Simulation summary

crystal; symmetry; system; theory; remark; formation energy per atom [eV per atom]; lab value
NbIrPb; F-43m, cubic; -; RPA@r2SCAN; -; -0.23; -
tin diselenide; Fdd2, orthorhombic; -; r2SCAN; -; -0.39; SnSe2 (P-3m1): formation enthalpy = -120 kJ/mol, or -0.43 eV/atom (298 K, thermochemical tables)
CsLaTe2; R3m, rhombohedral; -; PET-OMat-S+D3(BJ) (machine-learned potential); -; -1.46; -
TiPt2S2Se4; P3m1, trigonal; -; revTPSS; doubtful: it includes the strain energy of another functional's geometry; -0.61; -
Au3Zn; P-6m2; -; optB88-vdW; -; -0.09; -
Na2SrBiF; P4/mmm, tetragonal; -; HSE06; -; -1.61; -
Nb2S5; C2/c; -; PET-OMat-S (machine-learned potential); -; -0.68; -
Zr2O; P-3m1, trigonal; -; SCAN; doubtful: it includes the strain energy of another functional's geometry; -1.97; -
IrRuO4; Cmmm, orthorhombic; 1 + 1 superlattice; WC; doubtful: it includes the strain energy of another functional's geometry; -1.01; -
Sc3Cu2Al; P4/mmm; -; HSE06; doubtful: it includes the strain energy of another functional's geometry; -0.37; -
InAlO3; Cmc2_1, orthorhombic; -; r2SCAN+D3(BJ); -; -2.48; -
YScN2; P3m1, trigonal; -; r2SCAN; -; -2.03; -
tricalcium silicate; P-43m, cubic; -; PBEsol; doubtful: two programs disagree under PBEsol; -3.06; Ca3SiO5 (phase not stated): formation enthalpy = -3.375 eV/atom (298 K)
Sn3Ge3S3TeSe2; Cm, monoclinic; -; PBEsol; -; -0.32; -
BaMg2Pt; R3m, rhombohedral; -; SCAN; doubtful: it includes the strain energy of another functional's geometry; -0.63; -
BaAgGa3; I4mm, tetragonal; -; optB88-vdW; -; -0.45; -
MgScWO4; Imma; -; HSE06; -; -2.47; -
Rh3Pt3Au2Zn4; I4/mmm, tetragonal; -; r2SCAN; -; -0.32; -
ordered Ba0.5Ca0.5SeO3; R-3, rhombohedral; -; SevenNet-0+D3(BJ) (machine-learned potential); -; -1.98; -
MgAg2SnS4; I-4, tetragonal; -; r2SCAN; -; -0.69; -
Ti5TaSb2; P-4m2, tetragonal; -; r2SCAN; -; -0.38; -
Sc6Bi2SbS3; C2/m; -; MS1; -; -1.32; -
Ti4GaSn; P-6m2, hexagonal; -; optB86b-vdW; -; -0.38; -
MoCu3Al2; P4/mmm, tetragonal; -; rSCAN; doubtful: it includes the strain energy of another functional's geometry; -0.06; -
Y2AlC; R-3m, rhombohedral; -; rMS-RPBEl; doubtful: it includes the strain energy of another functional's geometry; -0.32; -
W3RhAl4; Cmmm, orthorhombic; -; LDA; -; -0.16; -
TiAuB; P-3m1, trigonal; -; RPA@r2SCAN; -; -0.63; -
RuRh4Al5; P4/mmm; -; optB88-vdW; doubtful: it includes the strain energy of another functional's geometry; -0.99; -
HgHfF6; R-3, rhombohedral; -; SCAN+rVV10; doubtful: it relaxed to a cell whose proportions differ from the given one's by over 8%; -3.12; -
SrN3I; P2_1/m, monoclinic; -; PBEsol+D3(BJ); -; -0.86; -
IrRu3; Imm2; -; RPA@r2SCAN; -; -0.05; -
ordered HgGe0.5Si0.5As2; I-4, tetragonal; -; optB88-vdW; -; -0.08; -